Simulation summary

With PET-OMAD-S (machine-learned potential), we obtain for ScTi2Al4 [I4/mmm, no. 139] a lowest Γ-point phonon frequency excluding acoustic modes (imaginary reported as negative) of 136.4 cm⁻¹. With PBEsol, we obtain for Li2GaBO4 [I-4, no. 82] a C33 of 161.5 GPa, a C44 of 107.7 GPa, a Hill-averaged Poisson ratio of 0.266, a longitudinal sound speed in the polycrystalline material of 7.509 km s⁻¹, a vt (polycrystal) of 4.239 km s⁻¹ and an elastic Debye temperature θD of 677.0 K. Calculations on hexagonal YSi2 with optB88-vdW yield a mean density of states in a window of roughly ±0.2 eV centred on EF of 0.592 states/eV per atom and a Fermi velocity averaged over the Fermi surface of 6.883 10⁵ m/s. Calculations on Y2Zr2ZnCd3 [I4mm] with PET-MAD-S 1.6 (machine-learned potential) yield a GH of 19.11 GPa, a Hill-averaged Young's modulus of 52.69 GPa, a highest Γ-point phonon frequency of the simulation cell of 173.8 cm⁻¹, a mixing energy relative to YZrZn2 and YZrCd2 in the P4/mmm structure of 18.27 meV atom⁻¹, a Hill-averaged Poisson ratio of 0.379 and a longitudinal sound speed in the polycrystalline material of 3.764 km s⁻¹. Calculations on Na2SrPbCl6 [R3, no. 146] (under +2.25% shear between [11-20] and [1-100]) with PBEsol (remark: without LO-TO splitting) yield a maximum zone-center phonon frequency (no LO-TO splitting) of 221 cm⁻¹. Calculations on Sc2Nb2O7 [C2/m, no. 12] with PBEsol yield a vt (polycrystal) of 3.341 km s⁻¹ and an elastic Debye temperature θD of 468.4 K. With PET-OMat-S (machine-learned potential), we obtain for Ti5Nb [Cmmm, no. 65] a cell volume per atom of 17.4 Å³ per atom. Calculations on Ta2WSiC4 [P3m1, no. 156] (+0.8% (0001) biaxial strain) with OFR2 yield a cell volume per atom of 13.0 Å³ per atom. With HSE06, we obtain for CrPd4 [I4/m, no. 87] (remark: not the ground state) a net spin moment of 0.72 Bohr magnetons per atom. Calculations on RuIr5 [Cmmm] (+3% biaxial strain in the (001) plane) with SevenNet-l3i5 (machine-learned potential) yield a lowest Γ-point phonon frequency excluding acoustic modes (imaginary reported as negative) of 63.32 cm⁻¹. Calculations on LaZrNi4Ga2 [P-6m2, no. 187] with PBEsol yield a lowest Γ-point phonon frequency excluding acoustic modes (imaginary reported as negative) of 43.78 cm⁻¹, a phonon-limited basal-plane resistivity at room temperature of 26.15 μΩ cm, a phonon-limited resistivity along the c axis at room temperature of 107.8 μΩ cm, an electron-phonon interaction constant lambda of 0.520 and a mean free path le of conduction electrons at room temperature of 4.593 nm. With PBEsol, we obtain for Cd4SnSe2Te3 [R3m, no. 160] (in the unit cell of Pb4SnSe2Te3) a lowest Γ-point phonon frequency excluding acoustic modes (imaginary reported as negative) of -30.41 cm⁻¹. Calculations on LaY2AlC [P4/mmm, no. 123] with PBEsol yield a mean density of states in a window of roughly ±0.4 eV centred on EF of 0.601 states/eV per atom. With MACE-MPA-0+D3(BJ) (machine-learned potential), we obtain for Ba2CdSeO6 [Fm-3m, no. 225] a cell volume per atom of 14.0 Å³ per atom. Calculations on Nb2MoRu4Cu [P4/mmm, no. 123] (in the unit cell of Nb2MoRu4Ag) with HSE06 yield a mean density of states in a window of roughly ±0.2 eV centred on EF of 0.427 states/eV per atom. Calculations on CaFeOTe [P21/m] with PBE0 yield a calculated bandgap energy of 3.20 eV. Calculations on BaAu2O4 [I41/a] with HSE06 yield a calculated bandgap energy of 3.17 eV. With r²SCAN, we obtain for SrLaAu2P2 [P-3m1, no. 164] (-1.2% uniaxial deformation along [11-20]) a lowest Γ-point phonon frequency excluding acoustic modes (imaginary reported as negative) of 65.08 cm⁻¹. With DD-r2SCANH, we obtain for Mg2SnS3O [Cm, no. 8] (under +5.4% shear between [001] and [010]) a calculated min. direct gap of 1.974 eV. With r2SCAN+SOC, we obtain for W5Nb3 [P-4m2, no. 115] (in the unit cell of W5Mo3) a calculated bandgap energy of 0.00 eV. Calculations on PdSn [P6_3/mmc, no. 194] with LAK yield a ΔEf of -0.32 eV per atom. With r2SCAN+rVV10, we obtain for MoP2 [Cmc2_1, no. 36] (+2% (100) biaxial strain) a calculated bandgap energy of 0.00 eV. When unstrained MoP2 (orthorhombic Cmc21) is measured, the band gap is 0 eV (metallic, no gap). Calculations on Ba4GeP [P4/mmm, no. 123] with mBEEF yield a cell volume per atom of 40.4 Å³ per atom. With PBEsol, we obtain for MgSiSe3 [R-3, no. 148] a highest Γ-point phonon frequency of the simulation cell of 392.3 cm⁻¹. With r2SCAN+SOC, we obtain for Rb2ThPbS4 [P2/m, no. 10] a harmonic mean of the directional hole effective masses of 0.623 m0. With r²SCAN, we obtain for Ti2AlN [R-3m, no. 166] a phonon-limited basal-plane resistivity at room temperature of 21.90 μΩ cm, a phonon-limited resistivity along the c axis at room temperature of 23.07 μΩ cm, an electron-phonon interaction constant lambda of 0.312 and a mean free path le of conduction electrons at room temperature of 7.871 nm. In experiments on Ti2AlN (P63/mmc), the resistivity is 34.3 μΩ cm (300 K, residual resistivity ratio 2.8) and the resistivity is 39 μΩ cm (295 K). With PET-OMAD-S (machine-learned potential), we obtain for HfMoB4 [P6/mmm, no. 191] (remark: without LO-TO splitting) a maximum zone-center phonon frequency (no LO-TO splitting) of 778 cm⁻¹. With PET-OMAD-S (machine-learned potential), we obtain for Zr2Nb2CN3 [P4mm] a lowest Γ-point phonon frequency excluding acoustic modes (imaginary reported as negative) of 113.8 cm⁻¹. Calculations on CaZn2In [Fm-3m, no. 225] with PET-OMAD-S (machine-learned potential) yield a GH of 23.44 GPa, a Hill-averaged Young's modulus of 60.98 GPa, a C11 of 70.84 GPa, a C12 of 41.16 GPa, a C44 of 31.84 GPa and a Hill-averaged Poisson ratio of 0.301. With LAK, we obtain for TaRu3 [P63/mmc] (remark: doubtful: it includes the strain energy of another functional's geometry) a ΔEf of -0.17 eV per atom. Calculations on Pb3MgGeTe5 [R3m, no. 160] with PET-OMat-S (machine-learned potential) yield a ΔEf of -0.41 eV per atom. With r²SCAN, we obtain for InGaAlSb3 [Pmm2, no. 25] a harmonic mean of the directional hole effective masses of 0.104 m0.